GGA-PBEsol predicts that Cs2SnBr4Cl2 [I4/mmm] has a bulk modulus B0 of 11 GPa. PBE+SOC gives ordered Ti2In0.5Al0.5C [P-6m2] (+3% biaxial strain in the (0001) plane) an electronic DOS in a window of about ±0.2 eV centered on the Fermi energy of 0.325 states/eV per atom. rev-vdW-DF2 gives WSTe [P-6m2] (on the lattice of ReSTe) a ⟨dNN⟩ of 2.583 angstrom and a mean W-site bond distance (CN = 6) of 2.583 angstrom. r²SCAN gives Hf2WMoN4 [C2/m] (+1.2% uniaxial strain along [010]) an electronic DOS in a window of about ±0.2 eV centered on the Fermi energy of 0.247 states/eV per atom, a strain energy of 2.044 meV per atom and a tension-positive uniaxial stress of 4.801 GPa. GGA-PBE predicts that CeOSe [F-43m] (remark: doubtful) has a me* of 3.33 mₑ. GGA-PBE predicts that Cr3SiO8 [Pmmm] (+1.6% uniaxial strain along [001]) has an electronic DOS in a window of about ±0.4 eV centered on the Fermi energy of 0.325 states/eV per atom, a spin polarization ratio near the Fermi energy of 99.39 %, a largest local magnetic moment (spin contribution) of 1.776 μB, a strain energy of 3.081 meV per atom and a tension-positive uniaxial stress of 6.738 GPa. GGA-PBEsol predicts that Pb2ZrSnO6 [P4/mmm] (on the lattice of Pb2TiSnO6) (remark: doubtful) has a me* of 0.26 mₑ. SCAN predicts that Cu3PSb [P3m1] (at 2 GPa) has an electronic DOS in a window of about ±0.2 eV centered on the Fermi energy of 0.512 states/eV per atom. SevenNet-0 (machine-learned potential) predicts that ordered Ge0.25Si0.75 [Imm2] has a lowest optical phonon frequency at Γ (imaginary shown as negative) of 95.57 cm-1. GGA-PBEsol predicts that ordered Ba0.5Sr0.5TiO3 [Amm2] (+3% biaxial strain in the (001) plane, other dimensions held) has a ⟨dNN⟩ of 2.063 angstrom, a shortest Sr nearest-neighbour distance of 2.640 angstrom and a d_max from Sr to its first coordination shell of 2.952 angstrom. rev-vdW-DF2 gives NiO [P4/nmm] a volume of 10 Å3/atom. In the lab, NiO (Fm-3m) shows a volume of 9.11 Å³/atom (diffraction). PBE+D3(BJ) predicts that ZnO [P4/nmm] (remark: without LO-TO splitting) has a highest Γ-point phonon frequency of 563 cm-1. In experiments on ZnO (P63mc), the highest zone-centre phonon is 551.7 cm⁻¹ (single crystal, 10 K, inelastic neutron scattering). GGA-PBEsol predicts that Ga3PAs2 [P3m1] has a ΔEf of -0.3 eV/atom. LDA gives TiGe [P4/nmm] a total density of states (TDOS) at EF of 0.629 states/eV per atom and a ⟨vF⟩ of 4.413 10⁵ m/s. HSE06@PBE predicts that GeSiC2 [P3m1] has a calculated band-gap energy of 2.2 eV. LDA (VWN) predicts that PbTiO3 [R3m] has a calculated band-gap energy of 2.1 eV. GGA-PBEsol gives 4H-SiC [P63mc] (-2.4% uniaxial strain along [0001]) a lattice constant a of 3.087 angstrom, a c-axis length of 9.839 angstrom, a density of 3.279 g cm⁻³, a ⟨dNN⟩ of 1.864 angstrom, a shortest C nearest-neighbour distance of 1.861 angstrom and a d_max from C to its first coordination shell of 1.881 angstrom. Experiment gives unstrained SiC (4-layer polytype, P63mc) a density of 3.21 g/cm³ (ceramic, sintered, mixed 4H/6H, powder with 0.6 wt% O). Experiment gives unstrained SiC (4H, P63mc) a = 3.073, c = 10.05 Å. GGA-PBEsol predicts that ordered Ge0.875Si0.125 [P3m1] (+3% biaxial strain in the (0001) plane, other dimensions held) has a ⟨dNN⟩ of 2.474 angstrom, a shortest Si nearest-neighbour distance of 2.421 angstrom and a d_max from Si to its first coordination shell of 2.488 angstrom. MACE-MPA-0 (machine-learned potential) gives CrHfCN [Cm] a volume of 10 Å3/atom. r²SCAN gives YAl3O6 [C2/m] a shortest Y nearest-neighbour distance of 2.222 angstrom and a d_max from Y to its first coordination shell of 2.355 angstrom. GGA-PBE gives ordered Cs3Cd0.5Zn0.5Br5 [I-42m] (+3% biaxial strain in the (001) plane) a strain energy of 2.049 meV per atom and an average in-plane stress (tensile positive) of 0.280 GPa. GGA-PBE predicts that delta-TiN (+3% biaxial strain in the (001) plane, other dimensions held) has a ⟨dNN⟩ of 2.124 angstrom, a shortest Ti nearest-neighbour distance of 2.124 angstrom and a d_max from Ti to its first coordination shell of 2.187 angstrom. r²SCAN predicts that TaWIr3Cu [R3m] has an electronic DOS in a window of about ±0.2 eV centered on the Fermi energy of 0.808 states/eV per atom. PBE+U gives Ba5Fe2Cr3O14 [Cm] a ΔEf of -2.5 eV/atom. LDA predicts that PbSi3C2Ge2 [P3m1] has a volume of 16 Å3/atom. GGA-PBE predicts that Co2Si [Fm-3m] (spins ferromagnetic) has a largest local magnetic moment (spin contribution) of 0.257 μB. LDA gives RuPt2NiSi2 [R-3m] (at 5 GPa) a change in cell volume of -2.775 %. GGA-PBE predicts that Cu4OS [P-43m] (+1% uniaxial strain along [111]) has a volume of 16 Å3/atom. GGA-PBE gives ScAlO3 [C2/m] (-0.75% biaxial strain in the (001) plane) (remark: doubtful) a me* of 1.41 mₑ. r²SCAN predicts that CrO [P42/mmc] (+1.6% biaxial strain in the (001) plane) has a volume of 12 Å3/atom. GGA-PBE predicts that Pd2InAl3 [Fmm2] (+1% biaxial strain in the (100) plane) has an electronic DOS in a window of about ±0.2 eV centered on the Fermi energy of 0.402 states/eV per atom. PET-OMat-S (machine-learned potential) predicts that Na6InAuS4 [R-3] has a lowest optical phonon frequency at Γ (imaginary shown as negative) of -68.50 cm-1.